- Co2MgO3 in P3m1, at a pressure of 16 GPa: rigid-ion Morse (force field) volume 11 Å³ per atom
- Ru2SrBaO6 in P4/mmm, (001) plane strained biaxially by -3%: SevenNet-l3i5 (machine-learned potential) volume 13 Å³ per atom
- SnHgN2 in R3m, under uniaxial strain of -1.2% in the [11-20] direction: revPBE volume 18 Å³ per atom
- Sb2Se3 in Pnma, (100) plane strained biaxially by -0.75%: PET-MAD-S 1.6+D3(BJ) (machine-learned potential) volume 28 Å³ per atom; vs measured: unstrained Sb2Se3 (Pnma): volume = 27.09 Å³/atom (diffraction)
- InCu in R-3m: PBE volume 19 Å³ per atom
- FeLiPO4 in R-3: PET-OMat-S (machine-learned potential) (remark: not the ground state) volume 12 Å³ per atom; vs measured: FeLiPO4 (Pnma): volume = 10.39 Å³/atom (293 K, diffraction)
- GeSSe in P3m1: PET-MAD-S 1.6+D3(BJ) (machine-learned potential) volume 21 Å³ per atom
- ZrHfSn2O6 in P4/mmm: PBEsol volume 14 Å³ per atom
- CuPbO2 in P4mm, at 3 GPa: PET-MAD-S 1.6 (machine-learned potential) volume 14 Å³ per atom
- ReMoO5 in Cc, at 8 GPa: PBE volume 11 Å³ per atom
- Mo2WTa2 in C2/m, (001) plane strained biaxially by +0.5%: PET-MAD-S 1.6 (machine-learned potential) volume 17 Å³ per atom
- fluorite-type CoSi2 in Fm-3m, (001) plane strained biaxially by +1%: LDA volume 12 Å³ per atom; vs measured: unstrained CoSi2 (Fm-3m): volume = 12.87 Å³/atom (diffraction)